formula  space group  measured  functional  remark  result
thortveitite-type Mn2P2O7  C2/m  volume 11.45 Å³/atom (diffraction)  revPBE+D3  D3 may have made this false  volume 11.5 Å³ per atom
cubic NbC  -  formation enthalpy -33 kcal/mol (NaCl type, 298 K)  PET-OMATPES (a learned potential that was trained on r²SCAN), at its own relaxed structure and not DFT's  -  formation energy -0.55 eV per atom
ErPdSb  F-43m  -  optB86b-vdW  -  formation energy -1.11 eV per atom
B1 CaS  -  -  r²SCAN0  of the electrons alone, at long wavelengths  refractive index 2.06; birefringence 0.000